DFT results

r2SCAN+rVV10 gives AlPSe4 (space group P-42c) an electron density-of-states effective mass of 0.86 m₀, an effective conduction band density of states (300 K) of 2e+19 per cm³, a gap to the next-higher conduction band of 0.74 eV, a hole effective mass of 1.1 m₀, a mdh* of 0.95 m₀ and an effective density of states in the valence band at 300 K of 2.3e+19 per cm³. DFT-r2SCAN gives Y5Cu2Ga (space group I4/mcm) a magnetisation μ0M of 0.049 T and a Fermi-level spin polarization of -3 %. DFT-r2SCAN gives the lanthanum nickel tin germanide LaNi2SnGe (space group P4/nmm, #129) a Ge 4p orbital occupancy per atom of 3.1 and an occupied Ge 4p band center relative to the Fermi level of -3.04 eV. DFT-r2SCAN gives Y2Co5Ga4 intermetallic (space group Fmmm, #69) a magnetic moment per atom of 0.44 μB per atom. In experiments on As2O3 (claudetite, P21/c), the size of the birefringence is 0.14 (greatest minus least index). In experiments on As2O3 (phase not stated), the refractive index is 1.755 (at 589 nm, 3-coordinate polymorph). r2SCAN+rVV10 shifted to the HSE06 gap predicts that As2O3 (space group C2, #5) has a long-wavelength index of refraction of 1.89, a high-frequency relative permittivity of 3.57, an index of refraction at 589 nm of 1.93, a long-wavelength Δn of 0.106, a birefringence (λ = 589 nm) of 0.117 and an Abbe number Vd of 29. r2SCAN+U predicts that the lithium iron aluminum fluoride LiFeAlF6 (space group P4_2nm, #102) has a θCW of -0.58 K. DFT-r2SCAN gives Ta2Ni3Al intermetallic (space group P6_3/mmc, #194) a magnetic ordering temperature in the mean-field approximation of 325 K, a θCW of 324 K and a spin wave (SW) bandwidth WSW of 610 meV. When SiBCNH3Cl5 (P21/m) is measured, the volume is 18.13 Å³/atom (100 K, diffraction). r2SCAN+rVV10 predicts that SiBCNH3Cl5 (space group P21/m) has an atomic volume of 17.6 A^3/atom. r2SCAN shifted to the HSE06 gap + spin-orbit coupling predicts that NaAgPb2Cl6 (space group R3) has a long-wavelength index of refraction of 1.96, a high-frequency relative permittivity of 3.84, an index of refraction at 589 nm of 2.03, a long-wavelength Δn of 0.043, a birefringence (λ = 589 nm) of 0.050 and an Abbe number Vd of 19. DFT-HSE06 predicts that NaBrO2·3H2O (space group P-1, #2) has a calculated Eg of 3.86 eV. r2SCAN+rVV10 predicts that C17H12O4 (space group P-1, #2) has an average net Bader charge per C atom of 0.20 e, an average net Bader charge per H atom of 0.12 e and an average net Bader charge per O atom of -1.22 e. DFT-r2SCAN predicts that La3Pd4Ag2 intermetallic (space group C2/m, #12) has a Drude plasma energy ħΩ_p of 2.99 eV, an RMS Fermi velocity of 4.27 ×10⁵ m/s, a product of electrical resistivity ρ and carrier mean free path λ of 25.4 ×10⁻¹⁶ Ω m², a lowest Drude plasma frequency of 2.58 eV, an ωp,max of 3.30 eV and a best-axis ρλ of 20.7 ×10⁻¹⁶ Ω m². DFT-r2SCAN predicts that CoIr2Al4 (space group R-3m) has a magnetic moment per atom of 0.14 μB per atom. DFT-r2SCAN gives the palladium silver telluride Pd14AgTe (space group Amm2, #38) a Drude plasma energy ħΩ_p of 2.90 eV, an RMS Fermi velocity of 2.08 ×10⁵ m/s, a product of electrical resistivity ρ and carrier mean free path λ of 14.7 ×10⁻¹⁶ Ω m², a lowest Drude plasma frequency of 2.30 eV, an ωp,max of 3.18 eV and a best-axis ρλ of 13.1 ×10⁻¹⁶ Ω m². DFT-r2SCAN predicts that Ag4Au4Ga intermetallic (space group I4/mmm, #139) has an EFG Vzz (Ag) of -2.52 ×10²¹ V/m², an asymmetry parameter of the electric field gradient at Ag of 0.85, an EFG Vzz (Ga) of 1.60 ×10²¹ V/m², an asymmetry parameter of the electric field gradient at Ga of 0.00, a Ga quadrupolar coupling constant CQ (absolute value) of 6.63 MHz and a highest Ga NQR frequency of 3.32 MHz. DFT-r2SCAN predicts that YAg2Sn2 intermetallic (space group P4/nmm, #129) has a ⟨V_Bader⟩(Y) of 18.9 Å³, a ⟨V_Bader⟩(Ag) of 23.0 Å³ and a ⟨V_Bader⟩(Sn) of 26.6 Å³. DFT-r2SCAN gives CsNp(AsO4)2 (space group P-3, #147) a Np magnetic moment of 1.84 Bohr magnetons. DFT-HSE06 gives the rubidium barium osmium oxide RbBa2OsO6 (space group P2_1/c, #14) a calculated Eg of 0.93 eV. DFT-r2SCAN gives Sc5MgPt6 intermetallic (space group Immm, #71) a ⟨V_Bader⟩(Sc) of 9.9 Å³, a ⟨V_Bader⟩(Mg) of 5.6 Å³ and a ⟨V_Bader⟩(Pt) of 25.6 Å³. DFT-r2SCAN predicts that Ti2O(PO4)2 (space group P-1, #2) has a 44 component of the elastic stiffness tensor in Voigt notation of 24.3 GPa, a 55 component of the elastic stiffness tensor in Voigt notation of 41.7 GPa, a 66 component of the elastic stiffness tensor in Voigt notation of 23.7 GPa, a 14 component of the elastic stiffness tensor in Voigt notation of 3.0 GPa, a 15 component of the elastic stiffness tensor in Voigt notation of -33.0 GPa and a 16 component of the elastic stiffness tensor in Voigt notation of -10.2 GPa. r2SCAN+rVV10 shifted to the HSE06 gap gives TlAgHgS2 (space group C2/m) a calculated absorption edge offset above Eg of 0.29 eV, a direct absorption edge (α = 10 μm⁻¹) of 2.11 eV, a direct absorption coefficient at 589 nm of 9.9 per μm and an ideal solar cell efficiency for a 0.5 μm thick absorber with direct absorption only of 23.8 %. DFT-r2SCAN gives Ni4RhPt4 intermetallic (space group I4/mmm, #139) a size of the spin moment per nickel atom with spin-orbit interaction included of 0.97 Bohr magnetons, a size of the spin moment per rhodium atom with spin-orbit interaction included of 1.02 Bohr magnetons, a size of the spin moment per platinum atom with spin-orbit interaction included of 0.37 Bohr magnetons and a net spin magnetisation including spin-orbit coupling of 6.01 μB per formula unit. r2SCAN+rVV10 gives Cs2P2S6 (space group Immm, #71) a bulk modulus divided by modulus of rigidity of 1.78, a longitudinal wave velocity of 2.68 km/s, a shear-wave speed cs of 1.52 km/s, an average sound velocity of 1.69 km/s, a TD of 163 K and a minimum phonon thermal conductivity of 0.33 W m⁻¹ K⁻¹. DFT-r2SCAN gives ScPt2 intermetallic (space group Pnma, #62) a ⟨V_Bader⟩(Sc) of 9.5 Å³ and a ⟨V_Bader⟩(Pt) of 19.9 Å³. r2SCAN+rVV10 predicts that the 155Gd Mössbauer spectrum of Ba2GdAlSe5 (space group P-1) has a Gd isomer shift relative to the SmPd3 source of 0.51 mm/s, an eQV_zz(Gd) of 2.13 mm/s, an EFG Vzz (Gd) of 4.85 ×10²¹ V/m² and an asymmetry parameter of the electric field gradient at Gd of 0.69. r2SCAN+rVV10 gives CuSbTe2 (space group Pnma, #62) a bulk modulus K of 41 GPa. DFT-r2SCAN gives MgCo6As2P2 (space group Amm2, #38) a magnetic moment per atom of 0.00 μB per atom. DFT-r2SCAN predicts that Y2MgSn intermetallic (space group P4/mmm, #123) has an unscreened free-electron (Drude) plasma energy of 3.60 eV, a minimum Drude plasma frequency over polarization directions of 3.00 eV, a lowest plasmon energy of 13.01 eV, a solar absorptance of an opaque sample of 49 %, a daylight transmittance of a 10 nm film of 29 % and a spectral extent of optical hyperbolicity of 0.00 eV. DFT-HSE06 gives the sodium technetium bromide NaTcBr5 (space group C2/c, #15) a calculated Eg of 1.74 eV. DFT-r2SCAN gives MgGeF6 (space group P312, #149) a ⟨V_Bader⟩(Mg) of 4.6 Å³, a ⟨V_Bader⟩(Ge) of 5.4 Å³ and a ⟨V_Bader⟩(F) of 13.0 Å³. r2SCAN+U shifted to the HSE06 gap predicts that CsCePdCl6 (space group C2) has a RI at 589 nm (vibration direction 38° from a) of 1.63, a real part of the refractive index for E ∥ b at 589 nm of 1.78 and a 589 nm refractive index for polarization 48° off the c-axis of 1.79. DFT-r2SCAN predicts that the barium platinum antimonide BaPt6Sb4 (space group I-42m, #121) has a ⟨V_Bader⟩(Ba) of 24.1 Å³, a ⟨V_Bader⟩(Pt) of 22.1 Å³ and a ⟨V_Bader⟩(Sb) of 21.2 Å³.